| compound | symmetry | system | functional | remark | highest-frequency Γ mode without LO–TO splitting [cm-1] | experiment |
|---|---|---|---|---|---|---|
| F4H2Hg | C2/m | at 3 GPa | r²SCAN+D3(BJ) | doubtful: two programs disagree under rVV10; without LO-TO splitting | 2322 | - |
| BeHg3SeTe3 | R3m | - | PBEsol | without LO-TO splitting | 458 | - |
| graphite (C) | P63/mmc | +1% uniaxial strain along [1-100] | rVV10 | without LO-TO splitting | 1554 | unstrained C (P63/mmc): highest zone-centre phonon = 1338 cm⁻¹ (polycrystal, UV Raman) |
| ordered W0.25Mo0.75Se1.75Te0.25 | P3m1 | at 4.5 GPa | r²SCAN+D3(BJ) | without LO-TO splitting | 364 | - |